Simulation summary

## cation-first Mg2Cd2Se3Te/In2PAs at −0.3% strain with As–Be pairs
HSE06 with PBE spin-orbit shift and PBE potential alignment results
remark: positive if it keeps its carrier in the second material
VBM offset: 1.10 eV
conduction band edge discontinuity at the interface: 0.108 eV

## rhombohedral CuGaAl [R-3m]
r²SCAN results
G: 46 GPa
Young's modulus of elasticity: 120 GPa

## cubic Pa3U [Pm-3m]
GGA-PBE results
theoretical density: 15.78 g cm⁻³
crystal binding energy relative to isolated atoms: 6.68 eV per atom
DOS at the Fermi level: 2.48 per eV per atom

## cubic CePa3 [Pm-3m], (100) facet
GGA-PBE results
γ_surf: 1.6 J/m2

## Th2N2Te [I4/mmm]
r2SCAN+rVV10 results
average volume per atom: 22 Å^3/atom
expt.: volume = 21.81 Å³/atom (diffraction)

## tetragonal Rb4ZrO4 [P-42_1c]
r²SCAN results
net magnetization: 0.0 μB per atom

## UCr2Si2 [I4/mmm]
GGA-PBE results
average volume per atom: 16 Å^3/atom
expt.: volume = 16.09 Å³/atom (diffraction)

## CsSrPd4 [F-43m]
r²SCAN results
calculated VBM–CBM gap: 0.0 eV

## Re4Ga3Si5 [P4mm]
r²SCAN results
formation energy from the elements: -0.3 eV per atom

## ThIrGe3 [Cmmm]
r2SCAN+rVV10 results
net magnetization: 0.0 μB per atom

## tetragonal Ba3Y2O5Se [P4/mmm]
r²SCAN results
theoretical density: 5.56 g cm⁻³
decomposition energy (negative if stable): 25 meV per atom
crystal binding energy relative to isolated atoms: 6.02 eV per atom

## GaSb grown in a hydrogen ambient (10^−2 bar, 625 °C, anion share 1) with Mg at a doping level of 10^19.35 cm⁻³ and given a post-growth anneal at 450 °C
VASP (PBEsol) results
log10 hole carrier concentration (cm-3): 19.39
acceptor level EA: 0.0102 eV
log10 of the compensating charge density in e/cm³: 14.24
supersaturation expressed as a chemical potential difference: -0.257 eV

## tetragonal UCoAs2 [P4/nmm]
r²SCAN results
theoretical density: 10.23 g cm⁻³
decomposition energy (negative if stable): -2 meV per atom
crystal binding energy relative to isolated atoms: 4.70 eV per atom
DOS at the Fermi level: 0.56 per eV per atom

## SiC: 4H-SiC with 3 O added, structure 54a8da
Our DFT code (PBEsol) results
energy relative to the starting structure: 0.92 eV

## thallium-doped SnS with a dopant concentration of 10^19.2 cm⁻³, grown at 450 °C and anion share 0.5
Our DFT code (r2SCAN) results
log10 hole carrier concentration (cm-3): 19.63
log10 of the compensating charge density in e/cm³: 14.27

## tetragonal ZrSnTe [P4/nmm], (001) facet
r2SCAN+rVV10 results
γ_surf: 0.6 J/m2

## rhombohedral ScAl3O6 [R3]
HSE results
calculated minimum direct energy gap: 7.22 eV

## D022-TiGa3 [I4/mmm], (001) surface
r2SCAN+rVV10 results
γ_surf: 1.8 J/m2

## cubic perovskite ScRh3B
r2SCAN+rVV10 results
net magnetization: 0.0 μB per atom

## rhombohedral CsBiCo2O6 [R-3]
r²SCAN results
net magnetization: 0.0 μB per atom

## monoclinic Ca3Ni8Ag [Cm]
r²SCAN results
net magnetization: 0.2 μB per atom

## Pd/Pd(100) (T = 445 K, F = 0.01 ML/s)
GGA-PBE results
terrace diffusion barrier: 0.730 eV

## Be-doped (10^18.95 cm⁻³) GaP alloyed with 35% GaAs and grown at 1000 °C with an anion share of 0.45
HSE (33% exact exchange) defect energies in mass action results
log10 hole carrier concentration (cm-3): 18.95
log10 of the compensating charge density in e/cm³: 15.27
supersaturation expressed as a chemical potential difference: -0.398 eV

## cadmium-doped GaAs with a dopant concentration of 10^20.7 cm⁻³, grown at 1000 °C and anion share 0.82
HSE (33% exact exchange) with charged-cell correction results
acceptor level EA: 0.0342 eV

## germanium in Al45Ga1B2N48
Our DFT code (r2SCAN, Freysoldt) results
ε(+/−) depth: 0.297 eV
U (correlation energy): -0.244 eV
optical ionisation energy (E_opt): 2.02 eV

## orthorhombic SbO(AsO4) [P2_12_12_1], (010) facet
band alignment in G0W0 (on r2SCAN's bands) results
G0W0 ionization potential: 11.35 eV
G0W0 electron affinity of the most stable surface: 6.31 eV

## cubic AlF3
r2SCAN+rVV10 results
average volume per atom: 12 Å^3/atom
expt.: AlF3 (R-3c): volume = 10.92 Å³/atom (diffraction)

## Ge grown at 850 °C and doped with Ga to 10^20.04 cm⁻³
VASP (PBEsol with hybrid band edges) results
remark: in holes, at the solubility limit
log10 of the doping limit per cubic centimeter: 20.63

## RhIrP [F-43m], (100) surface
RPBE results
RPBE adsorption energy of H: -0.47 eV
RPBE adsorption energy of S: -2.00 eV
difference in energy of adsorption (H minus S) at the GGA-RPBE level: 1.53 eV

## InP, doped with 10^19.1 cm⁻³ Mg, grown at 750 °C with anion share 0.7
VASP (PBEsol with hybrid band edges) results
log10 hole carrier concentration (cm-3): 17.55
acceptor level EA: 0.0331 eV
log10 of the compensating charge density in e/cm³: 18.73
supersaturation expressed as a chemical potential difference: 0.158 eV

## CuI grown at 350 °C and anion share 1 with Li and Ag doping concentrations of 10^15 and 10^19.5 cm⁻³
VASP (PBEsol with hybrid band edges) results
log10 hole carrier concentration (cm-3): 19.48
log10 of the compensating charge density in e/cm³: 17.9
log10 of the solid solubility limit in atoms/cm³: 21.44
supersaturation expressed as a chemical potential difference: -0.240 eV

## Y3BPI [P3m1]
r²SCAN results
remark: the magnetic order is undecided
net magnetization: 0.0 μB per atom